DFT results

DFT (PBEsol) predicts that a free-standing 2D crystal of GeBi2S2Te2 (uniaxially strained in-plane by +3.2%, normal to a shortest lattice vector) (remark: without LO-TO splitting) has a top zone-centre optical mode of 233 cm^-1.
r2SCAN meta-GGA gives CdAg (Pm-3m) (remark: without LO-TO splitting) a top zone-centre optical mode of 131 cm^-1.
DFT-LDA predicts that alpha-B (R-3m) (+1.5% uniaxial strain along [1-100]) (remark: without LO-TO splitting) has a top zone-centre optical mode of 1191 cm^-1.
MACE-MPA-0 (machine-learned potential) predicts that a free-standing 2D crystal of PtTe2 (platinum ditelluride) (remark: without LO-TO splitting) has a top zone-centre optical mode of 166 cm^-1.
PET-OMat-S (machine-learned potential) gives Mn2Co2N (P4/mmm) (remark: without LO-TO splitting) a top zone-centre optical mode of 727 cm^-1.
GFN1-xTB (tight binding) gives BN (boron nitride) (P-6m2) (-1.6% (0001) biaxial strain) (remark: without LO-TO splitting) a top zone-centre optical mode of 1353 cm^-1. Measurements on unstrained BN (hexagonal layered (h-BN), P63/mmc) find a highest zone-centre phonon of 1365 cm⁻¹ (powder, Raman spectroscopy).
DFT-LDA predicts that β-gallium monosulfide (P63/mmc) (-2.25% (0001) biaxial strain) (remark: without LO-TO splitting) has a top zone-centre optical mode of 384 cm^-1. Experimentally, unstrained GaS (β, P63/mmc) has a highest zone-centre phonon of 360.6 cm⁻¹ (single crystal, 298 K, A1g, highest Raman-active mode, Raman scattering).
PET-MAD-S 1.6 (machine-learned potential) predicts that SnSi3C2Ge2 (P3m1) (remark: without LO-TO splitting) has a top zone-centre optical mode of 772 cm^-1.
DFT (PBE) predicts that TaP (P63/mmc) (remark: without LO-TO splitting) has a top zone-centre optical mode of 414 cm^-1. When TaP (I41md) is measured, the highest zone-centre phonon is 411 cm⁻¹ (single crystal, Raman at room temperature).
DFT (PBE) gives ZrAg2BaTe4 (Cmm2) (at 4 GPa) (remark: without LO-TO splitting) a top zone-centre optical mode of 244 cm^-1.
GFN1-xTB (tight binding) predicts that SnGe (F-43m) (at 1 GPa) (remark: without LO-TO splitting) has a top zone-centre optical mode of 235 cm^-1.
SevenNet-l3i5 (machine-learned potential) gives CoPdGe2 (P21) (remark: without LO-TO splitting) a top zone-centre optical mode of 257 cm^-1.